Simulation summary

tetragonal Ag3Sn in I4/mmm / PET-OMat-S (machine-learned potential) / volume 19.4 Å³/atom; vs lab value: Ag3Sn (Pmmn): volume = 18.49 Å³/atom (diffraction)
hcp La in P63/mmc, ε_biax = -0.8% in the (0001) plane / revPBE+D3(BJ) / volume 36.1 Å³/atom; vs lab value: unstrained La (Fm-3m): volume = 37.30 Å³/atom (diffraction)
tetragonal Cd2ZnTe3 in I-4m2 / PW91 / calculated band gap 0.69 eV
trigonal SrMg2As2 in P-3m1 / WC (remark: doubtful: it includes the strain energy of another functional's geometry) / formation energy -0.97 eV/atom
trigonal VSn2S6 in P-3m1, -1% uniaxial strain parallel to [11-20] / PBE+D3(BJ) / mean transverse strain 0.299 %
HfZrN2 in C2/m, +1.2% shear strain between [100] and [010] / PBEsol / calculated band gap 0.00 eV
2H-WSe2, ε_biax = -2% in the (0001) plane / GW (G0W0 from LDA) (remark: doubtful) / calculated band gap 1.31 eV; vs lab value: unstrained WSe2 (2H, P63/mmc): band gap = 1.2 eV
Na4IrO4 in I4/m / PBEsol (remark: doubtful: it includes the strain energy of another functional's geometry) / formation energy -1.27 eV/atom
CuAu-ordered GaAlN2 / LDA / formation energy -1.28 eV/atom
monoclinic Ti2CrN3 in C2/c / PBEsol / density 5.846 g/cm³ / mean distance to the nearest neighbour 2.062 Å / lattice constant a 5.064 Å / lattice constant b 8.818 Å / lattice constant c 5.115 Å / β of the conventional cell 109.3 °
monoclinic MgCd2HgS4 in Cm / r²SCAN / mean electron effective mass 0.17 m_e
hexagonal MgFBr in P63/mmc, -1.2% uniaxial strain parallel to [1-100] / optB88-vdW / volume 24.1 Å³/atom
monoclinic In2GaPAs2 in Cm / PBEsol / lattice constant a 13.74 Å / lattice constant b 4.152 Å / lattice constant c 5.881 Å / density 5.250 g/cm³ / mean distance to the nearest neighbour 2.457 Å / β of the conventional cell 115.2 °
MnCl2 in C2/m, -3.6% biaxial strain in the (001) plane, other dimensions held / HSE06 / calculated band gap 4.66 eV
tetragonal HfZrO4 in P-4m2, ε_biax = -1% in the (001) plane / HSE06@PBE / calculated smallest direct gap 6.478 eV
TiW4 in Fmmm, +1.6% biaxial strain in the (001) plane / PET-OMat-S (machine-learned potential) / volume 16.5 Å³/atom